Compound; Space group; Method; Result; experimental value
GeSi₂C₂Sn; Cm; PET-OMAD-S (machine-learned potential); ΔHf 0.4 eV atom⁻¹; -
CdO (cadmium oxide); Fm-3m; LDA; V/N 13 A^3/atom; volume = 12.94 Å³/atom (diffraction)